Simulation summary

Within revPBE, a Ga atom occupying an In lattice site in ordered Sc0.5In0.5N [R-3m] (1 in 8) is found to have a calculated width of the largest electronic gap close to EF of 0.913 eV and a calculated occupied-unoccupied gap of 0.913 eV.
Within PBE, a neutral Al monovacancy in AlInPAs [P3m1] (36-atom cell) is found to have a calculated width of the largest electronic gap close to EF of 0.684 eV and a calculated occupied-unoccupied gap of 0.000 eV.
F substituting for O in CsCuO [Cmcm] (12.5% F) was studied in HSE06 (remark: doubtful), where its calculated width of the largest electronic gap close to EF equals 1.205 eV.
Within HSE06, rhombohedral FeBiO3 [R3c] is found to have a calculated width of the largest electronic gap close to EF of 3.498 eV, a calculated occupied-unoccupied gap of 3.498 eV and a maximum atom-resolved spin moment of 4.111 Bohr magnetons. When it is measured, the ordered moment is 3.75 μB (R3c, for Fe).
Within PBEsol+D3, a Ga atom occupying an Al lattice site (site 1 of 2) in Al2CdS4 [I-4] (1 in 10) is found to have a calculated width of the largest electronic gap close to EF of 2.917 eV and a calculated occupied-unoccupied gap of 2.917 eV. When undoped Al2CdS4 (tetragonal, I-4) is measured, the band gap is 4.2 eV (approximate).
Zn substituting for Al in GaAlO3 [R-3] (12.5% Zn) was studied in LDA, where its calculated width of the largest electronic gap close to EF equals 3.171 eV and its calculated occupied-unoccupied gap equals 0.000 eV. As measured, GaAlO3 (alloy, R-3c) has a band gap of 6.45 eV (film, XPS energy-loss onset).
Within PBE, ordered W0.5Mo0.5Se2 [P-6m2] (under +2.4% of biaxial strain in the (0001) plane) is found to have a calculated width of the largest electronic gap close to EF of 0.815 eV and a calculated occupied-unoccupied gap of 0.815 eV. Measurements on W0.5Mo0.5Se2 (monolayer, P63/mmc) find an optical gap of 1.65 eV (monolayer, 12 K, photoluminescence).
Within PBE, a neutral O vacancy (2-fold site) in Y2Hf2O7 [C2/m] (33-atom cell) is found to have a calculated width of the largest electronic gap close to EF of 2.514 eV and a calculated occupied-unoccupied gap of 2.011 eV.